crystal & symmetry & system & method & result & measured \\
\hline
HfTaNb$_2$C$_4$ & Cmmm & C-site O (next to 2 Hf, 2 Nb and 2 Ta), 6.25% O-doped & r2SCAN & lattice parameter along the a axis 6.390 Å; b-axis length 9.048 Å; lattice constant c 3.190 Å; average nearest-neighbor distance at the 6-coordinate dopant site 2.372 Å; change in average atomic volume 0.414 % & - \\
In$_4$Sn$_3$Pb & I-42m & - & PBEsol & lattice parameter along the a axis 8.289 Å; lattice constant c 6.316 Å & - \\
VSi2 & - & (0001) film, about 8 Å thick & PBEsol & lattice parameter along the a axis 4.521 Å; b-axis length 7.831 Å; average nearest-neighbor distance 2.466 Å; thickness d from the bottommost to the topmost atom 6.430 Å & - \\
Sn$_2$S$_2$SeTe & P1 & - & r2SCAN+D3(BJ) & lattice parameter along the a axis 3.827 Å; b-axis length 6.598 Å; lattice constant c 13.04 Å & - \\
LuAu2In & Fm-3m & Al substituting for In, 25% Al & r2SCAN & lattice parameter along the a axis 6.826 Å; average nearest-neighbor distance at the 8-coordinate dopant site 2.847 Å; change in average atomic volume -1.911 % & - \\
Heusler MnNi$_2$In & - & - & PBE & lattice parameter along the a axis 6.061 Å & a = 6.067 Å (L2_1 Heusler, cubic, 293 K, X-ray diffraction) \\
SrS & - & film, in (110) orientation,, approximately 8 Å thick & PBEsol & lattice parameter along the a axis 4.226 Å; b-axis length 5.976 Å; average nearest-neighbor distance 2.864 Å; thickness d from the bottommost to the topmost atom 6.252 Å & - \\
fluorite-type CoSi$_2$ & Fm-3m & Si-site As, 1-in-16 replacement & PBE & lattice parameter along the a axis 5.390 Å; average nearest-neighbor distance at the 4-coordinate dopant site 2.342 Å; change in average atomic volume 1.031 % & - \\
InAlAsBi & R3m & - & r2SCAN & lattice parameter along the a axis 4.414 Å; lattice constant c 21.52 Å & - \\
GaAs & P3m1 & As-site P, 1-in-18 replacement & r2SCAN & lattice parameter along the a axis 3.982 Å; lattice constant c 6.568 Å; average nearest-neighbor distance at the 4-coordinate dopant site 2.384 Å; change in average atomic volume -0.951 % & - \\
PtNiSi$_2$ & Pmn2$_1$ & - & PBE & lattice parameter along the a axis 3.506 Å; b-axis length 5.418 Å; lattice constant c 5.868 Å; mass density 9.235 g/cc; average nearest-neighbor distance 2.369 Å; separation of the closest pair of atoms 2.366 Å & - \\
MgCdZn$_3$O$_5$ & R3m & Cd-site Al, 1-in-4 replacement & PBE & lattice parameter along the a axis 3.320 Å; lattice constant c 40.62 Å; average nearest-neighbor distance at the 4-coordinate dopant site 1.804 Å; change in average atomic volume -1.899 % & - \\